Computed values

With PBE, we obtain for Ti2InC (P6_3/mmc) (+1.5% uniaxial strain along [11-20]) a density of states N(E) averaged over approximately E_F ± 0.2 eV of 0.311 states/eV per atom, a ΔE vs. the undeformed cell of 2.747 meV/atom and a uniaxial normal stress (compression negative) of 3.759 GPa.

Calculations on MnB2 (P6/mmm) (+6.75% shear strain between [11-20] and [0001]) with WC (remark: not the ground state) yield a density of states N(E) averaged over approximately E_F ± 0.2 eV of 0.335 states/eV per atom, an average Fermi velocity of 4.593 10⁵ m/s, a DOS spin polarization near E_F of 0.84 % and a largest single-site spin moment (m_max) of 1.728 μB. As measured, unstrained MnB2 (P6/mmm) has an ordered moment of 2.6 μB (powder, for Mn, neutron diffraction).

Calculations on MnFeAlAs (P21) (+1% uniaxial strain along [100]) with LDA yield a density of states N(E) averaged over approximately E_F ± 0.2 eV of 0.826 states/eV per atom, a DOS spin polarization near E_F of -33.42 % and a largest single-site spin moment (m_max) of 1.824 μB.

Calculations on ZrTiN2 (P4/mmm) (+2.4% biaxial strain in the (001) plane, other dimensions held) with PBEsol yield a density of states N(E) averaged over approximately E_F ± 0.2 eV of 0.455 states/eV per atom and an average Fermi velocity of 6.818 10⁵ m/s.

With PBEsol, we obtain for FeCoB2 (Imma) a density of states N(E) averaged over approximately E_F ± 0.2 eV of 0.598 states/eV per atom, a DOS spin polarization near E_F of -29.05 % and a largest single-site spin moment (m_max) of 1.193 μB.

Calculations on OsCoSb4 (P2/m) (+2% biaxial strain in the (001) plane) with r2SCAN (remark: doubtful) yield a density of states N(E) averaged over approximately E_F ± 0.2 eV of 0.165 states/eV per atom.

Calculations on Fe6Co (C2/m) (-1.5% uniaxial strain along [001]) with PBE yield a density of states N(E) averaged over approximately E_F ± 0.2 eV of 0.749 states/eV per atom, a DOS spin polarization near E_F of 22.82 %, a largest single-site spin moment (m_max) of 2.452 μB, a ΔE vs. the undeformed cell of 2.177 meV/atom and a uniaxial normal stress (compression negative) of -4.231 GPa.

Calculations on FePt2Pd (P4/mmm) (on the lattice of FePt2Co) with PBEsol yield a density of states N(E) averaged over approximately E_F ± 0.2 eV of 1.157 states/eV per atom, an average Fermi velocity of 3.134 10⁵ m/s, a DOS spin polarization near E_F of -38.73 % and a largest single-site spin moment (m_max) of 3.056 μB.

With MS2, we obtain for cubic SrRuO3 (Pm-3m) a density of states N(E) averaged over approximately E_F ± 0.2 eV of 0.236 states/eV per atom, a DOS spin polarization near E_F of -83.83 % and a largest single-site spin moment (m_max) of 1.372 μB. Measurements on SrRuO3 (perovskite, Pnma) find an ordered moment of 1.4 μB (for Ru, neutron diffraction).

Calculations on ScTi3C4 (Cmmm) with PBE yield a density of states N(E) averaged over approximately E_F ± 0.2 eV of 0.270 states/eV per atom.

Calculations on TaNbCN (P3m1) (+2.4% biaxial strain in the (11-20) plane, other dimensions held) with PBEsol yield a density of states N(E) averaged over approximately E_F ± 0.2 eV of 0.631 states/eV per atom, a ΔE vs. the undeformed cell of 24.89 meV/atom and a mean biaxial stress (tension positive) of 12.11 GPa.

With PBEsol, we obtain for Li2Fe2PAs (P4mm) (+1% biaxial strain in the (110) plane) a density of states N(E) averaged over approximately E_F ± 0.2 eV of 0.569 states/eV per atom, a ΔE vs. the undeformed cell of 1.388 meV/atom and a mean biaxial stress (tension positive) of 1.706 GPa.

Calculations on Heusler LiAg2Sn (Fm-3m) with WC yield a density of states N(E) averaged over approximately E_F ± 0.2 eV of 0.228 states/eV per atom and an average Fermi velocity of 12.13 10⁵ m/s.

With LAK, we obtain for NiW2 (Fm-3m) a density of states N(E) averaged over approximately E_F ± 0.2 eV of 1.221 states/eV per atom and an average Fermi velocity of 3.813 10⁵ m/s.

Calculations on Ba2HfReO6 (P4/mmm) (+2.25% shear strain between [110] and [001]) with LDA yield a density of states N(E) averaged over approximately E_F ± 0.2 eV of 0.238 states/eV per atom, a ΔE vs. the undeformed cell of 1.844 meV/atom and a shear component of the stress tensor of 1.973 GPa.

Calculations on FeSe (P4/nmm) (-0.5% biaxial strain in the (001) plane) with rev-vdW-DF2 (remark: doubtful) yield a density of states N(E) averaged over approximately E_F ± 0.2 eV of 0.765 states/eV per atom, an average Fermi velocity of 2.462 10⁵ m/s, a ΔE vs. the undeformed cell of 0.512 meV/atom and a mean biaxial stress (tension positive) of -0.752 GPa.

With PBE, we obtain for IrO2 (P42/mnm) a density of states N(E) averaged over approximately E_F ± 0.2 eV of 0.481 states/eV per atom.

With PBEsol, we obtain for CuVOTe (P4/nmm) (+1% biaxial strain in the (001) plane, other dimensions held) a density of states N(E) averaged over approximately E_F ± 0.2 eV of 0.572 states/eV per atom, a DOS spin polarization near E_F of 72.88 %, a largest single-site spin moment (m_max) of 2.036 μB, a ΔE vs. the undeformed cell of 1.921 meV/atom and a mean biaxial stress (tension positive) of 2.050 GPa.

With WC, we obtain for Sr2TiTaO6 (P4/mmm) (-3% uniaxial strain along [100]) a density of states N(E) averaged over approximately E_F ± 0.2 eV of 0.193 states/eV per atom, a ΔE vs. the undeformed cell of 13.71 meV/atom and a uniaxial normal stress (compression negative) of -12.17 GPa.

With PBE, we obtain for NbN (P6_3mc) a density of states N(E) averaged over approximately E_F ± 0.2 eV of 0.300 states/eV per atom and an average Fermi velocity of 3.245 10⁵ m/s.

Calculations on YIn2Bi2As (P-6m2) with PBE+D3(BJ) yield a density of states N(E) averaged over approximately E_F ± 0.2 eV of 0.066 states/eV per atom.

Calculations on h-TiAl2 with PBEsol yield a density of states N(E) averaged over approximately E_F ± 0.2 eV of 0.430 states/eV per atom.

With PW91, we obtain for SnGe (Pmma) (remark: doubtful) a density of states N(E) averaged over approximately E_F ± 0.2 eV of 0.119 states/eV per atom.

With PBE, we obtain for HfWCN (R3m) a density of states N(E) averaged over approximately E_F ± 0.2 eV of 0.315 states/eV per atom and an average Fermi velocity of 6.369 10⁵ m/s.

With PW91, we obtain for CoNiAl2 (Cmmm) a density of states N(E) averaged over approximately E_F ± 0.2 eV of 0.626 states/eV per atom.

Calculations on alpha-MoB2 (+1.5% shear strain between [0001] and [11-20]) with r2SCAN yield a density of states N(E) averaged over approximately E_F ± 0.2 eV of 0.477 states/eV per atom, an average Fermi velocity of 6.649 10⁵ m/s, a ΔE vs. the undeformed cell of 0.934 meV/atom and a shear component of the stress tensor of 2.308 GPa.

Calculations on 1T-PtSe2 (P-3m1) (-1.2% biaxial strain in the (0001) plane) with vdW-DF-C09 yield a density of states N(E) averaged over approximately E_F ± 0.2 eV of 0.229 states/eV per atom, a ΔE vs. the undeformed cell of 2.945 meV/atom and a mean biaxial stress (tension positive) of -2.003 GPa.

With PBE, we obtain for Co5CuSn2 (Pmm2) a density of states N(E) averaged over approximately E_F ± 0.2 eV of 1.442 states/eV per atom, a DOS spin polarization near E_F of -64.77 % and a largest single-site spin moment (m_max) of 1.142 μB.

Calculations on MnCrGa2 (Fm-3m) with r2SCAN+rVV10 yield a density of states N(E) averaged over approximately E_F ± 0.2 eV of 0.420 states/eV per atom, an average Fermi velocity of 4.294 10⁵ m/s, a DOS spin polarization near E_F of -58.48 % and a largest single-site spin moment (m_max) of 2.480 μB.

Calculations on an isolated sheet of TiSnSe4 with rSCAN (remark: doubtful) yield a density of states N(E) averaged over approximately E_F ± 0.2 eV of 0.191 states/eV per atom.

Calculations on Pb2ZrRuO6 (Fm-3m) with PBEsol yield a density of states N(E) averaged over approximately E_F ± 0.2 eV of 0.304 states/eV per atom, a DOS spin polarization near E_F of -73.41 % and a largest single-site spin moment (m_max) of 1.361 μB.

With PBEsol, we obtain for InGa3N2As2 (Pm) (+2.25% biaxial strain in the (001) plane, other dimensions held) a density of states N(E) averaged over approximately E_F ± 0.2 eV of 0.116 states/eV per atom, a ΔE vs. the undeformed cell of 12.10 meV/atom and a mean biaxial stress (tension positive) of 4.779 GPa.